| Compound | Space group | System | expt. | Theory | Result |
|---|---|---|---|---|---|
| Be2BO2(BO3) | Ima2 | temperature: 300 | - | Boltzmann equation in the hybrid HSE06 | average κ_L at 300 K (HSE06, BTE) 20.03 W/(m K); HSE06 Boltzmann-transport lattice thermal conductivity κ_l along the poorest-conducting direction at 300 K 10.09 W/(m K); max/min LTC anisotropy at 300 K (DFT-HSE06 + BTE) 3.02; HSE06 mean relative line width of the phonon modes at 300 K from the Peierls-Boltzmann equation 1.66 %; wave-like tunneling fraction of κ_L at 300 K from the Boltzmann transport equation with HSE06 2.17 % |
| InBi2 | P-3m1 | - | - | r2SCAN+rVV10 | bulk modulus K 48 GPa |
| Mg6GeAsN2 | Fm-3m | - | - | r2SCAN, from the optical spectrum | intraband plasma energy ħω_p 2.70 eV |
| Sc7Ti2TaN10 | P63/mmc | - | - | r2SCAN | variation of reflectance R with polarisation at 555 nm 5 points |
| Li2Cd3SiTe6 | P1 | - | - | r2SCAN | formation enthalpy -0.58 eV per atom |
| InS | C2/m | carriers: holes | - | HSE06 with spin-orbit coupling where it matters, at 300 K | HSE06 density-of-states hole mass m_dh 1.91 m0 |
| Hf2TcB2 | P4/mbm | - | - | r2SCAN | volumetric mass density 12.24 g/cm³; signed distance to the hull of all other phases (positive above) -24 meV per atom; E_coh per atom 7.14 eV per atom; electronic density of states at the Fermi level N(E_F) 0.23 per eV per atom |
| AgScSe2 | P3m1 | (01-12) surface | - | r2SCAN | surface energy γ 0.38 J m-2 |
| Hf3CN | R3m | - | - | r2SCAN | volume per atom 14.3 Å3/atom |
| KCdCl3 | Pnma | gap: HSE06, wavelength: 589, thickness: 500 | refractive index = 1.708 (powder, at 589 nm, middle principal value, grain immersion in white light) | r2SCAN+rVV10 with independent particles and HSE06's gap, at long wavelengths | independent-particle refractive index in the long-wavelength limit 1.76; long-wavelength birefringence in the independent-particle approximation 0.018 |
| Pt2TiO6 | Pbcn | - | - | r2SCAN | bulk modulus K 239 GPa |
| BaMgZnP2 | P3m1 | - | - | r2SCAN+rVV10 | volume per atom 23.3 Å3/atom |
| SrIr2As2 | P4/nmm | (101) surface | - | r2SCAN | surface energy γ 0.84 J m-2 |
| Rh2Si | Fm-3m | spin-orbit: if heavy | - | r2SCAN | ρ_ph(300 K) along the best-conducting direction (r2SCAN, SOC-corrected where applicable) 6.58 μΩ·cm; ρ_max/ρ_min over directions (r2SCAN, SOC-corrected where applicable) 1.00; Ziman resistivity ρ_e-ph at T = 77 K (r²SCAN plus SOC correction, if any) 1.03 μΩ·cm; temperature coefficient of the phonon-limited resistivity at 300 K (r2SCAN, with any spin-orbit correction) 0.367 % per K; τ_Drude (300 K, r2SCAN, SOC-corrected where applicable) 12.0 fs; ħω_p (r2SCAN, incl. any SOC correction) 7.88 eV |
| CsAg3Hg2SnAs4Se12 | P1 | - | - | r2SCAN+rVV10 | calculated smallest direct band-gap energy E_g,dir 0.91 eV |
| K6NaGeVO8 | P21 | temperature: 300 | - | r2SCAN | r2SCAN-BTE phonon thermal conductivity at 300 K, maximised over all directions 0.78 W/(m K); isotopically pure average lattice thermal conductivity at 300 K (r2SCAN, BTE) 0.69 W/(m K); Γ_4ph/Γ_total of heat-carrying phonons at 300 K (r2SCAN, BTE) 17.5 %; κ-weighted median phonon MFP (r2SCAN, BTE, 300 K) 5.7 nm; κ_lat along the a axis at 300 K from the phonon Boltzmann equation in r2SCAN 0.62 W/(m K); lattice thermal cond. κ_latt ∥ b (T = 300 K, r2SCAN, Boltzmann eq.) 0.78 W/(m K) |
| Sc2Sb3Te | P4mm | - | - | r2SCAN | elastic shear modulus 18 GPa; Young's modulus E 50 GPa |
| BeInAlS4 | I-4 | - | - | r2SCAN+rVV10 | elastic shear modulus 30 GPa; Young's modulus E 76 GPa |
| CdTe | P6422 | - | - | perturbation theory (r2SCAN) | ε_∞ (AMSET input) 9.9 |
| ScHfTiN3 | Imm2 | - | - | r2SCAN | formation enthalpy -2.02 eV per atom |
| ZnBeTe2 | Pna21 | - | - | HSE06 | magnetic moment per atom 0.00 μB/atom |
| Th2ZrS6 | P-62m | - | - | r2SCAN+rVV10 with the gap of HSE06, with independent particles | maximum principal long-wavelength index of refraction 3.09; single-oscillator energy E_0 3.7 eV |
| CoPd2Cu | P-6m2 | - | - | r2SCAN | elastic shear modulus 62 GPa; Young's modulus E 166 GPa |
| Tl2Si2O5 | Fm-3m | - | - | G0W0@r2SCAN, with spin-orbit coupling where it matters, averaged at 300 K, over all directions | G₀W₀ mean hole effective mass m_h* 2.88 m0 |
| Sr2Fe2O5 | Ima2 | - | Sr2Fe2O5 (Pnma): ordered moment = 4.5 μB (for Fe, 77 K) | r2SCAN+U | largest atom-resolved magnetic moment 3.89 μB; magnetization 0.00 T; magnetic energy difference ΔE = E_other − E_FM (lowest-energy other order) -238 meV per magnetic atom |
| Hf4C3 | Cmmm | spin-orbit: if heavy | - | the Boltzmann equation for a metal (on r2SCAN's electron-phonon coupling, with PBEsol's spin-orbit correction) | r2SCAN electron-phonon resistivity at 300 K, SOC-corrected where applicable 34.54 μΩ·cm; ρ_ph(300 K) along the best-conducting direction (r2SCAN, SOC-corrected where applicable) 30.97 μΩ·cm; ρ_max/ρ_min over directions (r2SCAN, SOC-corrected where applicable) 1.32; electron MFP at 300 K (r²SCAN, incl. SOC correction if any) 5.9 nm; Drude relaxation time at 300 K 13.1 fs; r2SCAN resistivity of a square wire of width 8 nm at 300 K, including any spin-orbit correction 51.4 μΩ·cm |
| GaNbO4 | I41md | - | - | HSE06 | calculated band gap E_g 3.52 eV |
| Co4Pt | I4/m | double counting: fixed, bands: r2scan, kelvin: 600 | - | r2SCAN+DMFT at 600 K with a fixed double counting | relative change in resistivity for a tenfold reduction in the assumed scattering rate 39 %; κ_e(600 K) from paramagnetic DMFT 47.1 W/(m K) |
| Sr2CaAlO4F | Fmmm | - | - | r2SCAN | κ_lat along the a axis at 300 K from the phonon Boltzmann equation in r2SCAN 2.31 W/(m K); lattice thermal cond. κ_latt ∥ b (T = 300 K, r2SCAN, Boltzmann eq.) 2.42 W/(m K); lattice thermal conductivity along [001] at 300 K obtained by solving the BTE with r2SCAN force constants 2.38 W/(m K); κ-weighted median phonon MFP (r2SCAN, BTE, 300 K) 8.6 nm; isotopically pure average lattice thermal conductivity at 300 K (r2SCAN, BTE) 2.37 W/(m K); Γ_4ph/Γ_total of heat-carrying phonons at 300 K (r2SCAN, BTE) 17.1 % |
| Bi4In8Ga4O21(010) surface | Cm | - | - | PBEsol | surface energy γ 0.97 J m-2 |
| Ba3Ta2Nb4Si4O26 | Cm | - | - | r2SCAN | volumetric mass density 5.05 g/cm³; signed distance to the hull of all other phases (positive above) -2 meV per atom; E_coh per atom 6.75 eV per atom |
| NiGe2 | Fm-3m | - | - | r2SCAN | calculated band gap E_g 0.00 eV |